Calculations on OsCeNaH6 (space group F-43m) (at 8 GPa) with DFT (r2SCAN) yield a magnetic moment of 0.11 μB/atom.
Calculations on AuCo2Zr2 (space group Immm) with hybrid DFT (HSE06) (remark: doubtful: it relaxed to a cell whose proportions differ from the given one's by over 8%) yield a magnetic moment of 0.33 μB/atom.
With PBEsol+SOC, we obtain for Sn2ZnCoO6 (space group R3) a magnetic moment of 0.30 μB/atom.
With hybrid DFT (HSE06), we obtain for Zn5Mn (space group Cmmm) a magnetic moment of 0.65 μB/atom.
Calculations on Ba2LaRuO6 (space group R-3) (-1.5% biaxial strain in the (0001) plane) with HISS (remark: not the ground state) yield a magnetic moment of 0.30 μB/atom.
With AM05, we obtain for CuCo4Zr (space group F-43m) a magnetic moment of 0.70 μB/atom.
With DFT (LDA), we obtain for Al3CuFe2 (space group P4/mmm) (+1.5% uniaxial strain along [110], other dimensions held) a magnetic moment of 0.04 μB/atom.
With r2SCAN+rVV10, we obtain for RhNi3 (space group I4/mmm) (on the lattice of CoNi3) a magnetic moment of 0.76 μB/atom.
With DFT-PBEsol, we obtain for SnNi2V (space group Fm-3m) (on the lattice of NbNi2Sn) a magnetic moment of 0.23 μB/atom.
Calculations on rhombohedral NiF3 (space group R-3c) with DFT (LDA) yield a magnetic moment of 0.25 μB/atom.
With revTPSS, we obtain for Al6MoWCo4 (space group I4/mmm) (on the lattice of Ti6MoWCo4) a magnetic moment of 0.19 μB/atom.
Calculations on Cu2MnZrO4 (space group Amm2) with DFT-PBEsol yield a magnetic moment of 0.00 μB/atom.
Calculations on CrCl3 (space group R-3c) with r2SCANh yield a magnetic moment of 0.00 μB/atom. When CrCl3 (rhombohedral low-temperature phase, R-3) is measured, the saturation moment per atom is 0.75 μB (in a saturating field, 2 K, magnetization).
Calculations on NiPt2Co (space group P-1) with hybrid DFT (HSE06) yield a magnetic moment of 0.86 μB/atom.
Calculations on Sn2AlGaCo4 (space group Pmmm) with DFT-PBEsol yield a magnetic moment of 0.31 μB/atom.
Calculations on Bi2Mn2Eu (space group P-3m1) with HSE12s (remark: not the ground state) yield a magnetic moment of 3.40 μB/atom.